Calculated properties

crystal & symmetry & measured & method & E_form [eV atom⁻¹] \\
\hline
ordered Ge₀.₅Si₀.₅O₂ & P3₁21, trigonal & - & r²SCAN & -2.4 \\
CaBe₂N₂ & I4/mcm, tetragonal & - & r²SCAN & -1.3 \\
Mn₃O₅(OH) & Cm, monoclinic & - & r²SCAN & -1.9 \\
CuAl2-type Cr₂B & - & - & revTPSS & -0.4 \\
Heusler LiAg₂Sn & Fm3̄m, cubic & - & PBEsol & -0.2 \\
Zn₃Zr₂O₇ & Cmc2₁, orthorhombic & - & r²SCAN & -2.6 \\
Sc₂GeTe₄ & R3̄m, rhombohedral & - & r²SCAN & -1.0 \\
TaAs & I4₁md, tetragonal & - & r²SCAN & -0.6 \\
TaWC & P3m1, trigonal & - & r²SCAN & -0.4 \\
MgNb₄VO₁₂ & P1, triclinic & - & r²SCAN+U & -2.9 \\
TlNbTeO6 & Ima2 & - & r²SCAN & -1.8 \\
Nb₅CuSn₃ & P6₃/mcm, hexagonal & - & r²SCAN & -0.2 \\
CrTaO₅ & P4/n, tetragonal & - & r²SCAN+U+rVV10 & -2.4 \\
ZrSn4O10 & P-1 & - & r²SCAN & -2.2 \\
ScZr2N2 & Immm & - & r²SCAN & -1.6 \\
Ho4Ir7Ge6 & Im-3m & - & r²SCAN & -1.0 \\
CrReO₄ & C2/m, monoclinic & - & r²SCAN+rVV10 & -2.1 \\
InSn₂S₄ & R3̄m, rhombohedral & - & r²SCAN+rVV10 & -0.5 \\
rutile GeO₂ & P4₂/mnm, tetragonal & formation enthalpy = -580.1 kJ/mol (298.15 K) & r²SCAN+rVV10 & -1.9 \\
Bi2In3S7 & Cmc21 & - & r²SCAN+rVV10 & -0.5 \\
Mn₃SnH & Pm3̄m, cubic & - & r²SCAN & -0.1 \\
Nd₂RuC₄ & Ibam, orthorhombic & - & r²SCAN & -0.3 \\
Ag₂BeSiTe₄ & I4̄, tetragonal & - & r²SCAN & -0.2 \\
Ba₂Hg₃Sn & Cm, monoclinic & - & r²SCAN+rVV10 & -0.7 \\
AgAlSeS & I2₁2₁2₁, orthorhombic & - & HSE06+D3 & -0.8 \\
Ca₂LaSnN & P4/mmm, tetragonal & - & HSE06 & -1.0 \\
Ti₆Sn₂As & P6̄2m, hexagonal & - & r²SCAN & -0.6 \\
Cu₂GeTeS₂ & Imm2, orthorhombic & - & r²SCAN+rVV10 & -0.3 \\
Sc2ZrCd & P4/mmm & - & r²SCAN & -0.2 \\
Na₃Co₃MnO₈ & R3̄m, rhombohedral & - & r²SCAN+U & -1.6 \\
PdP2O6 & Pmna & - & r²SCAN+rVV10 & -1.9 \\
Lu₂CI₂ & R3̄m, rhombohedral & - & HSE06+D3 & -1.2 \\